First-principles data

crystal & space group & system & measured & functional & calculated bandgap [eV] \\
\hline
FeSi2 & Fm-3m & +3.6% biaxial strain in the (001) plane & unstrained FeSi2 (Cmce): band gap 0.88 eV (thermal gap, extrapolated to 0 K, intrinsic resistivity) & GW (G0W0@PBEsol) & 0.00 \\
8H-SiC & P63mc & - & band gap 2.86 eV (8H, indirect, exciton gap) & DD-RSH-CAM & 2.98 \\
NiSrTeO$_6$ & P312 & +3.6% biaxial strain in the (0001) plane & - & MGGAC & 1.76 \\
ZnZrSc$_2$ & P4/mmm & - & - & rev-vdW-DF2 & 0.00 \\
HgCuTi$_2$ & P4/mmm & - & - & DFT-HSE06 & 0.00 \\
InAs & P6$_3$/mmc & - & InAs (cubic, F-43m): band gap 0.36 eV (300 K) & HISS & 0.00 \\
BaTiNb2O8 & P-3m1 & -1.5% uniaxial strain along [11-20] & - & rev-vdW-DF2 & 2.84 \\
CuPtLa$_2$C & P4/mmm & - & - & optB88-vdW & 0.00 \\
BiCdSbTe & R3m & on the lattice of CdInSbTe & - & DFT-HSE06 & 0.49 \\
wurtzite BAs & - & - & BAs (cubic, F-43m): band gap 1.81 eV & HISS & 2.06 \\
MgHg$_2$PbTe$_4$ & I-4 & - & - & DFT-PBEsol & 0.73 \\
In$_2$Cu$_3$Zr$_2$ & R-3m & - & - & DFT-HSE06 & 0.00 \\
VHf$_3$N & Pm-3m & - & - & DFT-PBEsol & 0.00 \\
NaRbKAs & F-43m & - & - & TASK & 1.70 \\
BeO & F-43m & -1% biaxial strain in the (110) plane & unstrained BeO (wurtzite, P63mc): band gap 10.6 eV & AM05 & 6.74 \\
Be$_5$MgS$_2$Te$_4$ & P3m1 & +1.5% uniaxial strain along [0001] & - & DFT-HSE06 & 1.36 \\